{"formula": "Al6NP3Sb2", "sg": "P3m1, #156", "case": "3 GPa", "xc": "PBE", "cell volume per atom [Å3/atom]": 21.0}
{"formula": "CoGaAl", "sg": "F-43m, #216", "xc": "r2SCAN", "cell volume per atom [Å3/atom]": 14.8}
{"formula": "ordered Hf0.75Zr0.25O2", "sg": "Pmm2, #25", "xc": "PET-MAD-S 1.6 (machine-learned potential)", "cell volume per atom [Å3/atom]": 11.2}
{"formula": "hexagonal Mg2Ni", "case": "ε_[0001] = -1%, uniaxial", "xc": "LDA", "cell volume per atom [Å3/atom]": 15.9, "expt.": "unstrained Mg2Ni (P6222): volume 17.17 Å³/atom (diffraction)"}
{"formula": "Cd2Zn6S6TeSe", "sg": "Pm, #6", "case": "biaxial ε∥ = +3%, (100) plane", "xc": "PET-OMAD-S (machine-learned potential)", "cell volume per atom [Å3/atom]": 22.8}
{"formula": "ordered In0.5Al0.5Sb", "sg": "P3m1, #156", "xc": "RPBE", "cell volume per atom [Å3/atom]": 34.4}
{"formula": "TaRuRhCo", "sg": "Pmmm", "case": "at 7.5 GPa", "xc": "MACE-MPA-0 (machine-learned potential)", "cell volume per atom [Å3/atom]": 13.7}
{"formula": "GaAlNP", "sg": "Pmm2", "case": "+1.5% uniaxial strain along [100]", "xc": "PBEsol", "cell volume per atom [Å3/atom]": 15.2}
{"formula": "HfTiSiGe", "sg": "Pm, #6", "xc": "PBE", "cell volume per atom [Å3/atom]": 16.7}
{"formula": "SrZn2P2", "sg": "P-3m1", "xc": "PBEsol", "cell volume per atom [Å3/atom]": 19.9}
{"formula": "LaPb2TaO6", "sg": "R3, #146", "xc": "PBEsol", "cell volume per atom [Å3/atom]": 15.6}
{"formula": "TiTaRuCo", "sg": "P4mm, #99", "case": "biaxial ε∥ = +3%, (110) plane", "xc": "PBE", "cell volume per atom [Å3/atom]": 15.1}
{"formula": "Fe3Co2Ni", "sg": "P4/mmm, #123", "case": "biaxial ε∥ = -2.4%, (001) plane", "xc": "MEAM (force field)", "cell volume per atom [Å3/atom]": 11.6}
{"formula": "RuMoN2", "sg": "R-3m, #166", "case": "6 GPa", "xc": "LDA", "cell volume per atom [Å3/atom]": 9.4}
{"formula": "WMoS3Se", "sg": "P3m1", "case": "-3% biaxial strain in the (0001) plane", "xc": "PBE+D3(BJ)", "cell volume per atom [Å3/atom]": 17.0}
{"formula": "ordered Hf0.25Zr0.75S2", "sg": "P1, #1", "case": "ε_[100] = -2.4%, uniaxial", "xc": "PBE", "cell volume per atom [Å3/atom]": 20.5}
{"formula": "Ti3Hg", "sg": "Pm-3m, #221", "xc": "PET-OMAD-S (machine-learned potential)", "cell volume per atom [Å3/atom]": 16.9, "expt.": "volume 18.07 Å³/atom (diffraction)"}
{"formula": "Hf2ZrSiO8", "sg": "P-4m2, #115", "xc": "SevenNet-l3i5 (machine-learned potential)", "cell volume per atom [Å3/atom]": 10.8}
{"formula": "BN", "sg": "F-43m", "case": "-2.4% uniaxial strain along [110]", "xc": "PBE", "cell volume per atom [Å3/atom]": 5.8, "expt.": "unstrained BN (F-43m): volume 5.91 Å³/atom (diffraction)"}
{"formula": "Ba2TiPbO6", "sg": "Amm2", "case": "+0.75% biaxial strain in the (001) plane", "xc": "r2SCAN", "cell volume per atom [Å3/atom]": 14.8}
{"formula": "Cd3Se4", "sg": "C2/m, #12", "xc": "MACE-MPA-0 (machine-learned potential)", "cell volume per atom [Å3/atom]": 26.8}
{"formula": "ordered In1.5Ga0.5O3", "sg": "R3, #146", "case": "biaxial ε∥ = -1.5%, (0001) plane", "xc": "PET-OMat-S (machine-learned potential)", "cell volume per atom [Å3/atom]": 12.2}
{"formula": "β-manganese(IV) oxide", "sg": "P4_2/mnm, #136", "case": "biaxial ε∥ = -1%, (001) plane", "xc": "PBEsol", "cell volume per atom [Å3/atom]": 8.9, "expt.": "unstrained MnO2 (P42/mnm): volume 9.30 Å³/atom (diffraction)"}
{"formula": "LuTbFe4", "sg": "F-43m, #216", "xc": "PBEsol", "cell volume per atom [Å3/atom]": 14.5}